Simulation summary

| formula | symmetry | system | functional | remark | volume [Å^3/atom] | measured |
|---|---|---|---|---|---|---|
| CdI2-type PtSe$_{2}$ | - | -3% strain applied along the [1-100] axis | optB88-vdW | doubtful: it relaxed to a cell whose proportions differ from the given one's by over 8% | 21.8 | unstrained PtSe2 (P-3m1): volume 20.18 Å³/atom (diffraction) |
| monoclinic LiVO$_{3}$ | - | -3% strain applied along the [001] axis | PBEsol | - | 11.4 | - |
| CoNi$_{2}$Si$_{6}$ | Immm, No. 71 | +1.5% (001) biaxial strain | PBEsol | - | 13.0 | - |
| ordered Ba$_{1.5}$Sr$_{0.5}$ZrSnO$_{6}$ | I4mm, No. 107 | - | SevenNet-0 (machine-learned potential) | - | 14.9 | - |
| ordered Cd$_{0.5}$Hg$_{0.5}$Se$_{0.5}$Te$_{0.5}$ | R3m, No. 160 | - | LDA | - | 30.7 | - |
| Sr$_{2}$HfPbO$_{6}$ | P4/mmm, No. 123 | - | r2SCAN | - | 14.5 | - |
| AgZn | P4/mmm, No. 123 | relaxed from Cmmm | MACE-MPA-0 (machine-learned potential) | doubtful | 16.1 | AgZn (Pm-3m): volume 15.72 Å³/atom (diffraction) |
| TcN | P6$_{3}$/mmc, No. 194 | - | CHGNet 0.3.0 (machine-learned potential) | - | 9.8 | - |
| AgIn | C2/m, No. 12 | - | PBEsol | - | 20.1 | - |
| AgCu | P4/mmm | +1.5% uniaxial strain along [001] | MS2 | - | 14.1 | - |
| Ti$_{3}$MoSi$_{2}$C$_{6}$ | C2, No. 5 | -1% (001) biaxial strain | r2SCAN | - | 12.0 | - |
| MgS | P6$_{3}$mc, No. 186 | pressure: 3 GPa | CHGNet 0.3.0 (machine-learned potential) | - | 21.8 | MgS (Fm-3m) at ambient pressure: volume 17.61 Å³/atom (diffraction) |
| Mn$_{2}$AuIn | P4/mmm, No. 123 | - | MACE-MPA-0 (machine-learned potential) | - | 17.1 | - |
| Hf$_{4}$AuCu | C2/m, No. 12 | - | PBEsol | - | 19.1 | - |
| ordered Mg$_{0.5}$Zn$_{0.5}$O | R3m, No. 160 | pressure: 8 GPa | PBEsol | - | 11.2 | - |
| TaVWN$_{3}$ | Amm2, No. 38 | - | r2SCAN | - | 9.9 | - |
| PbAl$_{2}$ZrO$_{6}$ | I-42m, No. 121 | - | PBEsol | - | 10.3 | - |
| Sn3ZnO4 | Pmm2 | +3% biaxial strain in the (001) plane | PBE+D3 | - | 18.6 | - |
| PbSiO$_{4}$ | P2$_{1}$, No. 4 | - | MACE-MPA-0 (machine-learned potential) | - | 16.0 | - |
| ordered RuGe$_{0.25}$Si$_{0.75}$ | Pm, No. 6 | - | SevenNet-l3i5 (machine-learned potential) | - | 14.2 | - |
| tetragonal ZrO$_{2}$ | - | +2.4% (001) biaxial strain | rigid-ion Morse (force field) | doubtful | 11.5 | unstrained ZrO2 (P42/nmc): volume 11.16 Å³/atom (diffraction) |
| LaScB$_{2}$S$_{6}$ | R-3, No. 148 | - | MACE-MPA-0 (machine-learned potential) | - | 22.0 | - |
| ordered Sn$_{0.5}$Ge$_{0.5}$S$_{0.25}$Se$_{1.75}$ | Cm, No. 8 | - | PBE+D3(BJ) | - | 23.6 | - |
| HfNbN$_{2}$ | C2/m, No. 12 | -1.2% strain applied along the [100] axis | PET-OMat-S (machine-learned potential) | - | 11.2 | - |
| Cs$_{2}$TlBiBr$_{6}$ | Fm-3m, No. 225 | -0.75% (001) biaxial strain | PBE | - | 43.7 | - |
| CoPdSi$_{2}$ | P2$_{1}$, No. 4 | +1.2% strain applied along the [100] axis | r2SCAN | - | 12.3 | - |
| InAlAsBi | Pmm2, No. 25 | - | PBEsol | - | 29.8 | - |
| rock salt HfN | - | - | r2SCAN | - | 11.5 | volume 11.53 Å³/atom (diffraction) |
| AgPNCl | R3m, No. 160 | - | rev-vdW-DF2 | - | 15.3 | - |
| Cd5SSe2Te2 | R3m | - | revPBE | - | 32.0 | - |
| Al6N5P | Cm | - | PBEsol | - | 11.8 | - |
| Ni$_{2}$Cu$_{5}$ | C2/m, No. 12 | -3% (001) biaxial strain | EAM (force field) | - | 11.4 | - |